Computed values

* Pb2NbO2(SeO3)2Cl (P21): vdW-DF3-opt2 volume 16.4 Å³/atom; vs experiment: volume = 16.40 Å³/atom (293 K, diffraction)
* monoclinic BaGa₂Ge₂O₈ (P2₁/c): revPBE+D3 electronic permittivity 3.09
* pyrochlore lanthanum zirconate: optB88-vdW formation energy -3.81 eV/atom; vs experiment: formation enthalpy = -4102 kJ/mol (powder, 298 K, high-temperature oxide melt drop solution calorimetry)
* tetragonal thallium selenoiodide (P4/mnc), r2SCAN+rVV10 optimized structure: LAK calculated least direct gap 1.90 eV; vs experiment: band gap = 1.86 eV (tetragonal, direct)
* orthorhombic zinc monoantimonide: revPBE lattice constant a 6.339 Å, lattice constant b 7.887 Å, lattice constant c 8.295 Å; vs experiment: a = 6.162 Å (orthorhombic ZnSb, single crystal, 9 K, single-crystal XRD, on the paper's own axes)
* cubic yttrium(III) oxide (Ia-3): vdW-DF2 isotropic shear modulus 58.8 GPa, isotropic Young's modulus 153 GPa, isotropic Poisson's ratio 0.304, elastic constant C11 199 GPa, elastic constant C12 96.2 GPa, elastic constant C13 96.2 GPa; vs experiment: shear modulus = 66.3 GPa (single crystal, 295 K, Brillouin spectroscopy), Young's modulus = 175 GPa (298 K), Poisson's ratio = 0.298 (293 K), C11 = 233 GPa (cubic, single crystal, 298 K), C12 = 112.4 GPa (single crystal, 295 K, Brillouin spectroscopy)
* xenotime yttrium orthophosphate: MS2 (remark: without LO-TO splitting) highest zone-center phonon frequency 1052 cm-1; vs experiment: highest zone-centre phonon = 1056 cm⁻¹ (295 K, micro-Raman)
* pyrite-type manganese diselenide: r²SCAN+D3 (remark: D3 may have made this false) calculated band gap 0.68 eV
* B2 cesium bromide: r²SCAN+rVV10 elastic constant C33 33.5 GPa, elastic constant C44 10.9 GPa, elastic constant C66 10.9 GPa; vs experiment: C44 = 7.56 GPa (single crystal, 300 K)
* rock-salt barium monoxide: BLYP calculated band gap 2.34 eV; vs experiment: band gap = 3.8 eV (cubic, 300 K)
* L12 Cu₃Pd: DFT (PBEsol) volume 12.2 Å³/atom; vs experiment: volume = 12.56 Å³/atom (diffraction)
* hexagonal Sc-Os compound ScOs₂ (P6₃/mmc): PET-OMATPES (a learned potential that was trained on r²SCAN), at its own relaxed structure and not DFT's formation energy -0.44 eV/atom
* C14 HfMn2 (P63/mmc): optB86b-vdW formation energy -0.30 eV/atom; vs experiment: formation enthalpy = -61 kJ/mol (give or take 0.021, by direct synthesis calorimetry)
* titanite (calcium titanium silicate) (C2/c): PBE0 formation energy -3.20 eV/atom; vs experiment: CaTiSiO5 (sphene): formation enthalpy = -619 kcal/mol
* orthoferrosilite (ferrous metasilicate): r²SCAN+D4 isotropic shear modulus 54.1 GPa, isotropic Young's modulus 137 GPa, isotropic Poisson's ratio 0.263, elastic constant C11 159 GPa, elastic constant C12 67.9 GPa, elastic constant C13 39.7 GPa; vs experiment: shear modulus = 52 GPa (295 K, Voigt-Reuss-Hill average of measured elastic constants), Poisson's ratio = 0.28 (295 K, Voigt-Reuss-Hill average of measured elastic constants)
* orthorhombic PbBi₂S₄ (lead bismuth sulfide) (Pnma): PBE+D3 elastic constant C33 88.6 GPa, elastic constant C44 38.9 GPa, elastic constant C66 26.8 GPa
* wulfenite (PbMoO4) (I41/a): PBE+U formation energy -1.91 eV/atom; vs experiment: formation enthalpy = -1051.9 kJ/mol (wulfenite, 298.15 K)
* chalcopyrite copper aluminum telluride: revPBE formation energy -0.35 eV/atom
* gamma-cuprous iodide: optB88-vdW TO phonon at Γ 125 cm⁻¹; vs experiment: zone-centre TO phonon = 127 cm⁻¹
* tetragonal scheelite bismuth orthovanadate: DFT (PBEsol) (remark: of the electrons alone, at long wavelengths) refractive index 2.68, birefringence 0.224; vs experiment: BiVO4 (phase not stated): refractive index = 2.45 (at 670 nm, mean index)
* cubic gallium(III) phosphide: vdW-DF-cx TO phonon at Γ 354 cm⁻¹; vs experiment: zone-centre TO phonon = 367.3 cm⁻¹ (sphalerite, 298 K, Raman scattering)
* MnP-type platinum silicide: PET-MAD (a learned potential that was trained on r²SCAN), at its own relaxed structure and not DFT's volume 15.2 Å³/atom; vs experiment: volume = 14.95 Å³/atom (diffraction)
* rock-salt sodium bromide, r2SCAN+rVV10 optimized structure: CAM-B3LYP calculated least direct gap 8.31 eV; vs experiment: band gap = 7.5 eV (rock-salt, approximate)
* LaAl (Cmcm): vdW-DF-cx lattice constant a 9.385 Å, lattice constant b 7.702 Å, lattice constant c 5.681 Å